Ba3MgO4 (#167) by r2SCAN+D4 → mean clamped-ion dielectric constant 3.861, polarization-averaged long-wavelength refractive index 1.965, optical anisotropy Δn (n_e − n_o) 0.059
Sc2As (#129) by vdW-DF-cx → atomic volume 19.5 A^3/atom
Hf2ZrIr6Pt3 (#12), -0.75% biaxial strain parallel to (001) by HSEsol → atomic volume 14.9 A^3/atom
ScNiZn4 (#187), constrained to the YNiZn4 lattice by SCAN → theoretical VBM–CBM gap 0.00 eV
Nb2SiC (#194) by DFT (PBEsol) (remark: without LO-TO splitting) → ω_max(Γ) 620 cm-1
VMoP2 (#26) by optB88-vdW → electronic density of states near the Fermi level (within about 0.2 eV) 0.614 states/eV per atom
CdSnSe2 (#123), constrained to the CdPbSe2 lattice by DFT (r2SCAN) (remark: without LO-TO splitting) → ω_max(Γ) 106 cm-1
Cd2MgHg2ZnS6 (#8), -2% biaxial strain parallel to (001) by DFT (r2SCAN) → strain energy per atom 4.675 meV atom⁻¹, average in-plane stress (tensile positive) -1.574 GPa
Mn5Al (P4/mmm) by DFT (PBEsol) → net spin moment 0.43 μ_B/atom
ordered Zr0.5Ti0.5SiO4 (#71), constrained to the ZrTiGe2O8 lattice by evGW0@r2SCAN → theoretical min. direct gap 3.301 eV
ZrSi2 (P6422), on the lattice of TaSi2 by DFT (PBEsol) → electron-phonon resistivity at 300 K 22.3 μΩ cm [expt.: unstrained ZrSi2 (Cmcm): resistivity = 35 μΩ cm (295 K)]
Ba2ScAuO6 (#225) by DFT (LDA) (remark: doubtful) → electron band mass 0.54 m_e
CaZrCu2 (#123), constrained to the CaZrIr2 lattice by r2SCAN+rVV10 → electronic density of states near the Fermi level (within about 0.2 eV) 0.844 states/eV per atom
MgLi2SnTe4 (#82), at p = 3 GPa by DFT (r2SCAN) → lowest zone-centre optic mode frequency (negative when imaginary) 36.60 cm-1
ordered Sn0.5Ge0.5O2 (#47), +3% uniaxial deformation along [100] by MACE-MPA-0 (machine-learned potential) (remark: without LO-TO splitting) → ω_max(Γ) 798 cm-1
ordered MgGa1.5Al0.5O4 (#160) by PET-OMAD-S (machine-learned potential) → elastic stiffness coefficient c44 67.75 GPa, Poisson's ratio (Hill) 0.307, longitudinal wave velocity of the polycrystalline aggregate 7.583 km/s, transverse elastic wave velocity in the polycrystal 4.005 km/s, θ_D^el 615.7 K
Bi2S3 (R-3c), +0.8% uniaxial strain along [0001] by rSCAN → atomic volume 27.7 A^3/atom [expt.: unstrained Bi2S3 (Pnma): volume = 25.11 Å³/atom (diffraction)]
ordered Sn0.125Ge0.875AsSe (#3) by PET-OMat-S+D3(BJ) (machine-learned potential) → atomic volume 25.7 A^3/atom
Pt2Rh (#164) by DFT (r2SCAN) → electron-phonon resistivity at 300 K 11.4 μΩ cm
Y2PtSi (#38) by DFT (PBEsol) → electronic density of states near the Fermi level (within about 0.2 eV) 0.662 states/eV per atom, average Fermi velocity 3.027 10⁵ m/s, G_Hill 41.85 GPa, Young's modulus (Voigt–Reuss–Hill average) 110.1 GPa, intraband plasma frequency ω_p (isotropic average) 2.785 eV, directionally averaged resistivity–mean free path product 22.39 10⁻¹⁶ Ω m²
SrCa3S4 (P4/mmm), -0.75% uniaxial strain along [110] by vdW-DF2 → atomic volume 25.8 A^3/atom
Li2SiSe3 (#9), constrained to the Li2SiS3 lattice by DFT (r2SCAN) → average nearest-neighbour interatomic distance 2.264 angstrom, d_avg (Se site to first-shell neighbours) 2.243 angstrom
AuAg3In2 (#6) by DFT (r2SCAN) → atomic volume 19.1 A^3/atom
Na2CdSnS4 (#82) by hybrid DFT (HSE06) → theoretical VBM–CBM gap 3.02 eV
Sc2Pd3In2 (#166) by DFT (r2SCAN) → electron-phonon resistivity at 300 K 24.8 μΩ cm
Y2ZrInO (#123) by DFT (PBEsol) → electronic density of states near the Fermi level (within about 0.2 eV) 0.645 states/eV per atom, G_Hill 51.55 GPa, Young's modulus (Voigt–Reuss–Hill average) 132.4 GPa, elastic stiffness coefficient c11 166.6 GPa, elastic stiffness coefficient c12 45.14 GPa, elastic stiffness coefficient c13 74.59 GPa
Cu2Au2SnPbO4 (C2) by DFT (PBEsol) → lowest zone-centre optic mode frequency (negative when imaginary) 26.65 cm-1
Lu2Se3 (R-3c) by LDA (VWN) → theoretical VBM–CBM gap 1.81 eV
ScYO4 (#8) by PET-OMat-S+D3(BJ) (machine-learned potential) → atomic volume 11.7 A^3/atom
Mg3ZnO (#221) by SevenNet-0 (machine-learned potential) → atomic volume 15.2 A^3/atom
CdPt5Sb (#123) by TM → ΔH_f -0.26 eV atom⁻¹
ordered PbSe0.8Te0.2 (#12) by DFT (r2SCAN) → ΔH_f -0.64 eV atom⁻¹